{"formula": "trigonal Co2AlSi2(0001)/cubic Cu(111), lattice match 2", "xc": "r2SCAN+rVV10", "ideal work of separation [J/m2]": 3.01, "d_min (film–substrate) [Å]": 2.17, "CPD [eV]": 0.0708}
{"formula": "monoclinic Ni3Sn4(100)/monoclinic Bi2Se3O10(100) stack, lattice match 2", "xc": "r2SCAN+rVV10 with HSE06 band edges", "remark": "this method failed a lab check: a barrier's change between two metals on one substrate", "Schottky barrier to the conduction band [eV]": 1.33, "Schottky barrier to the valence band [eV]": 3.36}
{"formula": "Au(111) deposited on Ca-terminated CaSnO3(010) (orthorhombic perovskite structure)", "xc": "r2SCAN+rVV10", "remark": "this method failed a lab check: a work of adhesion's change between two substrates", "ideal work of separation [J/m2]": 0.840, "metal–substrate work of adhesion Wa (not exceeding 2σ_metal) [J/m2]": 0.835, "Young contact angle θY [deg]": 109}
{"formula": "orthorhombic InS(100)/monoclinic HfSe3(101), lattice match 2", "xc": "r2SCAN+rVV10", "ideal work of separation [J/m2]": 0.257, "d_min (film–substrate) [Å]": 2.65, "interfacial dipole energy [eV]": -0.230}
{"formula": "Pm-3m NdCd(100) on Fm-3m Cu(100)", "xc": "r2SCAN+rVV10", "ideal work of separation [J/m2]": 2.60, "d_min (film–substrate) [Å]": 2.67, "CPD [eV]": -1.61}
{"formula": "ZrO2/NbPt interface", "xc": "r2SCAN with HSE06 band edges", "remark": "a learned potential made the glass; doubtful", "Schottky barrier to the valence band [eV]": 3.77}
{"formula": "single-layer antimonene on a Ta(111) electrode", "xc": "r2SCAN+rVV10", "remark": "the sheet didn't stay whole", "unrelaxed work of separation W_sep [J/m2]": 4.91, "height of the monolayer above the substrate surface [Å]": 1.12, "WF of the contact [eV]": 3.94, "ΔE_vac on adding the sheet [eV]": 0.668}
{"formula": "cubic NbN(100)/tetragonal Pr2O2Te(101) stack", "xc": "r2SCAN+rVV10 with HSE06 band edges", "remark": "this method failed a lab check: a barrier's change between two metals on one substrate; 4f levels left out", "Schottky barrier to the conduction band [eV]": 0.772, "Schottky barrier to the valence band [eV]": 1.47}
{"formula": "P21/m ZrSe3(001) on F-43m ZnS(110)", "xc": "r2SCAN+rVV10 with HSE06 band edges", "valence band offset of ZrSe3 with respect to ZnS [eV]": 0.363, "conduction band offset of ZrSe3 with respect to ZnS [eV]": -2.09}
{"formula": "Al alloyed with Ru (T = 700 K)", "xc": "DFT (r2SCAN)", "Gibbs energy of GB segregation [eV]": -0.514, "ΔE_seg (deepest site) [eV]": -0.571, "solute-induced volume change ΔV per solute atom [Å^3]": -7.59}
{"formula": "tetragonal Mo2B(101)/tetragonal Bi2O2Te(112)", "xc": "r2SCAN+rVV10", "remark": "this method failed a lab check: work of separation", "ideal work of separation [J/m2]": 2.51}
{"formula": "junction between In0.25Al0.25Ga0.5P and Al0.9375Ga0.0625As0.125P0.875, coherently strained to (001)-oriented GaP", "xc": "HSE06 + spin-orbit coupling", "conduction band offset of Al0.9375Ga0.0625As0.125P0.875 with respect to In0.25Al0.25Ga0.5P [eV]": -0.335, "valence band offset of In0.25Al0.25Ga0.5P with respect to Al0.9375Ga0.0625As0.125P0.875 [eV]": 0.406, "calculated Eg(In0.25Al0.25Ga0.5P) [eV]": 2.01, "calculated Eg(Al0.9375Ga0.0625As0.125P0.875) [eV]": 2.08}
{"formula": "cubic Cu(100)/tetragonal TeO2(101) stack, lattice match 2", "xc": "r2SCAN+rVV10 with HSE06 band edges", "remark": "this method failed a lab check: a barrier's change between two metals on one substrate", "Schottky barrier to the conduction band [eV]": 1.45, "Schottky barrier to the valence band [eV]": 2.67}
{"formula": "tetragonal MgF2(101)/orthorhombic LaGaO3(110), lattice match 3", "xc": "r2SCAN+rVV10", "ideal work of separation [J/m2]": 1.25, "d_min (film–substrate) [Å]": 1.98, "interfacial dipole energy [eV]": 1.24}
{"formula": "cubic VH2(111)/6H SiC(10-10)", "xc": "r2SCAN+rVV10", "remark": "this method failed a lab check: work of separation", "ideal work of separation [J/m2]": 2.66}
{"formula": "Ca(111) deposited on Mo-terminated MoC(0001) (tungsten carbide structure)", "xc": "r2SCAN+rVV10", "ideal work of separation [J/m2]": 2.06, "metal–substrate work of adhesion Wa (not exceeding 2σ_metal) [J/m2]": 1.12, "Young contact angle θY [deg]": 0, "interfacial spacing d [Å]": 2.80}
{"formula": "orthorhombic V3B4(001)/hexagonal Tb(10-10)", "xc": "r2SCAN+rVV10", "ideal work of separation [J/m2]": 3.45, "d_min (film–substrate) [Å]": 2.71, "CPD [eV]": 0.719}
{"formula": "hexagonal WSe2(0001)/cubic BaSnO3(100) junction", "xc": "r2SCAN+rVV10 with HSE06 band edges", "valence band offset of WSe2 with respect to BaSnO3 [eV]": 1.22, "conduction band offset of WSe2 with respect to BaSnO3 [eV]": 0.0511}
{"formula": "Fm-3m Cu(111) on P-4m2 CdZnTe2(100) [zincblende (110)]", "xc": "r2SCAN+rVV10", "d_min (film–substrate) [Å]": 2.56, "interfacial dipole energy [eV]": 0.518}
{"formula": "orthorhombic NiSi(011)/tetragonal Ta2Ni(101)", "xc": "r2SCAN+rVV10", "ideal work of separation [J/m2]": 4.99, "d_min (film–substrate) [Å]": 2.16, "CPD [eV]": 0.384}
{"formula": "Im-3m V(111) on P63/mmc MoS2(0001)", "xc": "r2SCAN+rVV10", "d_min (film–substrate) [Å]": 2.15, "interfacial dipole energy [eV]": -1.31}
{"formula": "cubic CuAu3(100)/tetragonal Cu2WS4(001) stack", "xc": "r2SCAN+rVV10 with HSE06 band edges", "remark": "this method failed a lab check: a barrier's change between two metals on one substrate", "Schottky barrier to the conduction band [eV]": 0.672, "Schottky barrier to the valence band [eV]": 1.63}
{"formula": "Ti2CN", "sg": "R-3m, #166", "xc": "DFT (r2SCAN)", "rigidity modulus [GPa]": 209, "Young modulus [GPa]": 502, "experiment": "Ti2CN (alloy, Fm-3m): Young's modulus 430 GPa (sound velocity)"}
{"formula": "C2/m Hf2Te(001) on Fd-3m LaRu2(110)", "xc": "r2SCAN+rVV10", "ideal work of separation [J/m2]": 2.91, "d_min (film–substrate) [Å]": 2.51, "CPD [eV]": -0.190}
{"formula": "F-43m LiZnP(110) on Fm-3m PbSe(100)", "xc": "r2SCAN+rVV10", "ideal work of separation [J/m2]": 0.460, "d_min (film–substrate) [Å]": 2.52, "interfacial dipole energy [eV]": 0.104}
{"formula": "WSe2/Mo0.75W0.25S2 heterobilayer", "xc": "HSE06 with r2SCAN's spin-orbit shift", "calculated Eg(Mo0.75W0.25S2) [eV]": 2.06, "calculated Eg(WSe2) [eV]": 1.72}
{"formula": "monoclinic TaSb2(20-1)/trigonal Ge2Sb2Te5(0001)", "xc": "r2SCAN+rVV10", "remark": "this method failed a lab check: work of separation", "ideal work of separation [J/m2]": 0.367}
{"formula": "YLaN2", "sg": "P4/mmm, #123", "xc": "DFT (r2SCAN)", "bulk modulus K [GPa]": 145}
{"formula": "PtLaGe2 (131)", "sg": "Cmcm, #63", "xc": "DFT (r2SCAN)", "surface energy [J/m2]": 0.98}
{"formula": "In0.125Al0.5625Ga0.3125P/In0.5Al0.5As on AlAs(001)", "xc": "HSE06 + spin-orbit coupling", "conduction band offset of In0.5Al0.5As with respect to In0.125Al0.5625Ga0.3125P [eV]": 0.145, "valence band offset of In0.125Al0.5625Ga0.3125P with respect to In0.5Al0.5As [eV]": -0.511, "calculated Eg(In0.125Al0.5625Ga0.3125P) [eV]": 1.89, "calculated Eg(In0.5Al0.5As) [eV]": 1.52}
{"formula": "tetragonal Sr3Ti2O7(001)/hexagonal CaP(10-10) junction", "xc": "r2SCAN+rVV10 with HSE06 band edges", "valence band offset of Sr3Ti2O7 with respect to CaP [eV]": -2.96, "conduction band offset of Sr3Ti2O7 with respect to CaP [eV]": -0.530}
{"formula": "P-3m1 TiTe2(0001) on F-43m ScAuSn(110)", "xc": "r2SCAN+rVV10", "remark": "this method failed a lab check: work of separation", "ideal work of separation [J/m2]": 0.957}